We ran r2SCAN+rVV10 on Na5CuO2S (P4/mmm, #123) and found that its average volume per atom is 18.1 A^3/atom. Experiment gives it a volume of 18.84 Å³/atom (diffraction).